Simulation summary

1. HfNbRu₂Mo₄ [P4/mmm]: SevenNet-0 (machine-learned potential) formation energy from the elements -0.13 eV/atom
2. Gd2Ru2O7 [I41/amd]: PBE+U formation energy from the elements -2.58 eV/atom
3. RuNi₃Si₄ [Pm]: r²SCAN formation energy from the elements -0.53 eV/atom
4. B2 FeRh [Pm-3m]: GGA-PBE formation energy from the elements -0.03 eV/atom
5. Cu₂NiSn [Amm2]: GGA-PBEsol formation energy from the elements -0.10 eV/atom [observed: Cu2NiSn (alloy, Fm-3m): formation enthalpy = -56.39 kJ/mol, or -0.1461 eV/atom (298 K, tin solution drop calorimetry)]
6. NiV2 [Fm-3m]: GGA-PBE formation energy from the elements 0.46 eV/atom
7. SnCSi2O8 [Pmmm]: r2SCAN+rVV10 (remark: doubtful: it includes the strain energy of another functional's geometry) formation energy from the elements -1.49 eV/atom
8. Sr₂PdAu₃Ge₄ [Ibam], Ibam-type order, 25% pairs of dissimilar atoms: PET-OMat-S (machine-learned potential) formation energy from the elements -0.55 eV/atom
9. TaNb₅P₆ [Cm]: PET-MAD-S 1.6 (machine-learned potential) formation energy from the elements -1.09 eV/atom
10. Li₄ZrO₄ [Cmcm]: GGA-PBE (remark: doubtful: it includes the strain energy of another functional's geometry) formation energy from the elements -2.40 eV/atom [observed: Li4ZrO4 (phase not stated): formation enthalpy = -2.73 eV/atom (single crystal, 298 K)]
11. CuVSSe [Pmm2]: MACE-MPA-0 (machine-learned potential) formation energy from the elements -0.45 eV/atom
12. Sn2CTe2 [I4/mmm]: r2SCAN+rVV10 (remark: doubtful: it includes the strain energy of another functional's geometry) formation energy from the elements 0.64 eV/atom
13. ordered NiGe₀.₅Si₀.₅ [Pmn2₁]: GGA-PBE formation energy from the elements -0.40 eV/atom
14. FeNbS₄ [P-6m2]: PET-OMat-S (machine-learned potential) (remark: doubtful: it includes the strain energy of another functional's geometry) formation energy from the elements -0.60 eV/atom
15. NiCu2Zn [P4/mmm]: optB86b-vdW formation energy from the elements -0.13 eV/atom
16. Cd4MgZnSe2Te4 [P3m1]: GGA-PBEsol formation energy from the elements -0.53 eV/atom
17. SnBi₂Sb₂Te₇ [P3m1]: rev-vdW-DF2 formation energy from the elements -0.20 eV/atom
18. CuSnO₂ [I4mm]: LDA formation energy from the elements -1.08 eV/atom
19. GdFe6Tl6 [Immm]: PBE+U formation energy from the elements 0.28 eV/atom
20. Mn₂Co₅Pt [P4/mmm]: GGA-PBEsol formation energy from the elements 0.07 eV/atom
21. SnPbS2 [Pmn21]: GGA-PBE (remark: doubtful: it includes the strain energy of another functional's geometry) formation energy from the elements -0.46 eV/atom
22. ordered Hf₀.₅Zr₀.₅O₂ [R-3m]: TPSS (remark: doubtful: it includes the strain energy of another functional's geometry) formation energy from the elements -3.51 eV/atom
23. Na3Li3MnO4 [P63mc]: PBE+U formation energy from the elements -1.70 eV/atom
24. PbAl₂SnO₆ [Imm2]: MACE-MPA-0+D3(BJ) (machine-learned potential) formation energy from the elements -2.28 eV/atom
25. GeBi₄Te₇ [P-3m1]: LDA (remark: doubtful: it includes the strain energy of another functional's geometry) formation energy from the elements -0.17 eV/atom [observed: formation enthalpy = -231.7 kJ/mol (powder, 298 K, EMF of concentration cells)]
26. Cd₂In₂O₅ [P-3m1]: LDA (remark: doubtful: it includes the strain energy of another functional's geometry) formation energy from the elements -1.56 eV/atom
27. InGaPSb [P3m1]: r²SCAN (remark: doubtful: it includes the strain energy of another functional's geometry) formation energy from the elements -0.23 eV/atom
28. ordered Cd₀.₂Zn₀.₈S [I-4m2]: GGA-PBEsol (remark: doubtful: it includes the strain energy of another functional's geometry) formation energy from the elements -0.77 eV/atom
29. LaYP₂ [P4/mmm]: PET-MAD-S 1.6 (machine-learned potential) formation energy from the elements -1.80 eV/atom
30. Ge2Sb2Te5 [P1], P1 order with 44% unlike pairs: PET-OMAD-S (machine-learned potential) formation energy from the elements -0.07 eV/atom [observed: Ge2Sb2Te5 (layered tetradymite-like, P-3m1): formation enthalpy = -96.16 kJ/mol (298 K, silver-saturated, extrapolated from 455-505 K, EMF of galvanic cells)]
31. beta-GeTe: GGA-PBEsol formation energy from the elements -0.09 eV/atom [observed: GeTe (R3m): formation enthalpy = -49.5 kJ/mol, or -0.2565 eV/atom (powder, 298 K)]
32. Sn2SiGe3 [Cm]: r²SCAN formation energy from the elements 0.10 eV/atom